First-principles data

r2SCAN meta-GGA predicts that Ba3AlSnF5 (space group P63mc, No. 186) has a magnetic moment per atom of 0.0 μ_B/atom.
r2SCAN meta-GGA predicts that NaLi3O2 (space group P-4m2, No. 115) has a volume per atom of 10 Å³/atom.
r2SCAN+rVV10 gives SrPd2Ge2 (space group I4/mmm) a volume per atom of 20 Å³/atom.
HSE06 hybrid DFT gives delafossite CuGaO2 (space group R-3m) a calculated smallest direct band-gap energy Eg,dir of 3.84 eV. As measured, CuGaO2 (Pna21) has a band gap of 1.47 eV (powder, diffuse reflectance absorption edge).
r2SCAN predicts that Be-doped GaAs (10^18.85 cm⁻³) grown at 1000 °C with an anion share of 0.25 has a log10 of the hole concentration in cm⁻³ of 18.85, a log₁₀(solubility/cm⁻³) of 20.44 and a thermodynamic supersaturation of -0.846 eV.
GGA-PBE predicts that CsTa3Se6 (space group P-31m, No. 162) has a magnetic moment per atom of 0.0 μ_B/atom.
GGA-PBEsol predicts that TlVO3 (space group Pbcm, No. 57) has a magnetic moment per atom of 0.0 μ_B/atom.
rVV10 predicts that LiYF4 (space group I41/a) has a density of 3.91 g/cm^3. Measurements on LiYF4 (I41/a) find a density of 3.99 g/cm³ (scheelite, 300 K).